formula, symmetry, case, functional, result, experimental value
Nb2AsP, No. 31, 2/2 superlattice, GGA-PBEsol, ρ_calc 7.421 g/cc; mean nearest-neighbour (NN) spacing 2.536 Å; lattice constant a 3.376 Å; cell parameter along the b axis 6.781 Å; c lattice constant 11.40 Å; mean nearest-neighbour (NN) distance of phosphorus for a coordination number of 6 2.525 Å, -
CoPd, No. 187, 3/3 superlattice, GGA-PBEsol, ρ_calc 10.83 g/cc; mean nearest-neighbour (NN) spacing 2.508 Å; lattice constant a 2.637 Å; c lattice constant 12.63 Å; mean nearest-neighbour (NN) distance of cobalt for a coordination number of 12 2.554 Å; mean nearest-neighbour (NN) distance of palladium for a coordination number of 12 2.683 Å, -
W4S4Se3Te, No. 6, -, r2SCAN+D3(BJ), ρ_calc 8.572 g/cc; mean nearest-neighbour (NN) spacing 2.463 Å; lattice constant a 5.631 Å; cell parameter along the b axis 3.259 Å; c lattice constant 12.96 Å; conventional-cell β 90.38 degrees, -
TaNbN2, No. 44, 1/1 superlattice, GGA-PBE, ρ_calc 11.45 g/cc; mean nearest-neighbour (NN) spacing 2.226 Å; lattice constant a 2.913 Å; cell parameter along the b axis 2.915 Å; c lattice constant 10.31 Å; mean nearest-neighbour (NN) distance of niobium for a coordination number of 6 2.249 Å, -
Ba2NbTiO6, No. 123, -, GGA-PBEsol, ρ_calc 6.457 g/cc; mean nearest-neighbour (NN) spacing 2.174 Å; lattice constant a 4.038 Å; c lattice constant 8.066 Å; mean nearest-neighbour (NN) distance of barium for a coordination number of 12 2.855 Å, -
Pb2Sn2S2TeSe, No. 6, 2/2 superlattice, GGA-PBE, ρ_calc 6.591 g/cc; mean nearest-neighbour (NN) spacing 2.903 Å; lattice constant a 8.659 Å; cell parameter along the b axis 4.320 Å; c lattice constant 12.42 Å; conventional-cell β 90.19 degrees, -
TaNbAsP, Pmm2, 1 + 1 superlattice, GGA-PBE, ρ_calc 9.389 g/cc; mean nearest-neighbour (NN) spacing 2.563 Å; lattice constant a 3.381 Å; cell parameter along the b axis 3.426 Å; c lattice constant 11.60 Å; mean nearest-neighbour (NN) distance of niobium for a coordination number of 6 2.587 Å, -
titanium aluminide (TiAl), No. 129, 2/2 superlattice, GGA-PBEsol, ρ_calc 3.860 g/cc; mean nearest-neighbour (NN) spacing 2.806 Å; lattice constant a 2.806 Å; c lattice constant 8.176 Å; mean nearest-neighbour (NN) distance of aluminum for a coordination number of 12 2.833 Å; mean nearest-neighbour (NN) distance of titanium for a coordination number of 12 2.837 Å, "TiAl (γ, P4/mmm): density 3.7 g/cm³"
TaNb3BiAsP2, Pm, 2 + 2 superlattice, GGA-PBEsol, ρ_calc 9.495 g/cc; mean nearest-neighbour (NN) spacing 2.571 Å; lattice constant a 6.949 Å; cell parameter along the b axis 3.432 Å; c lattice constant 11.81 Å; conventional-cell β 90.58 degrees, -
VSnSe2S2, No. 10, 2/2 superlattice, PBE+D3(BJ), ρ_calc 5.188 g/cc; mean nearest-neighbour (NN) spacing 2.475 Å; lattice constant a 6.450 Å; cell parameter along the b axis 3.483 Å; c lattice constant 11.16 Å; conventional-cell β 91.44 degrees, -
iron diantimonide (FeSb2), No. 58, -, GGA-PBE, ρ_calc 8.025 g/cc; mean nearest-neighbour (NN) spacing 2.575 Å; lattice constant a 5.757 Å; cell parameter along the b axis 6.506 Å; c lattice constant 3.307 Å; mean nearest-neighbour (NN) distance of iron for a coordination number of 6 2.577 Å, "density 8.16 g/cm³ (loellingite, 298 K), a = 5.833, b = 6.538, c = 3.197 Å (diffraction, on the paper's own axes)"
InGaAl2N4, No. 82, 3/3 superlattice, GGA-PBE, ρ_calc 5.048 g/cc; mean nearest-neighbour (NN) spacing 1.950 Å; lattice constant a 4.606 Å; c lattice constant 27.40 Å; mean nearest-neighbour (NN) distance of gallium for a coordination number of 4 2.000 Å; mean nearest-neighbour (NN) distance of indium for a coordination number of 4 2.151 Å, -
Hf2Ti2CN, P2, 2 + 2 superlattice, GGA-PBEsol, ρ_calc 9.339 g/cc; mean nearest-neighbour (NN) spacing 2.127 Å; lattice constant a 5.478 Å; cell parameter along the b axis 6.105 Å; c lattice constant 5.490 Å; conventional-cell β 112.0 degrees, -
Cd4TeSSe2, No. 156, 2/2 superlattice, GGA-PBEsol, ρ_calc 5.535 g/cc; mean nearest-neighbour (NN) spacing 2.618 Å; lattice constant a 4.331 Å; c lattice constant 28.34 Å; mean nearest-neighbour (NN) distance of sulfur for a coordination number of 4 2.576 Å; mean nearest-neighbour (NN) distance of tellurium for a coordination number of 4 2.768 Å, -
LaCoNiGe2, P4/nmm, 1 + 1 superlattice, GGA-PBE, ρ_calc 7.604 g/cc; mean nearest-neighbour (NN) spacing 2.553 Å; lattice constant a 4.177 Å; c lattice constant 10.06 Å; mean nearest-neighbour (NN) distance of nickel for a coordination number of 4 2.384 Å; mean nearest-neighbour (NN) distance of cobalt for a coordination number of 4 2.372 Å, -
KLaHfSnO6, No. 99, 1/1 superlattice, GGA-PBEsol, ρ_calc 7.034 g/cc; mean nearest-neighbour (NN) spacing 2.188 Å; lattice constant a 4.064 Å; c lattice constant 8.164 Å; mean nearest-neighbour (NN) distance of tin for a coordination number of 6 2.049 Å; mean nearest-neighbour (NN) distance of hafnium for a coordination number of 6 2.050 Å, -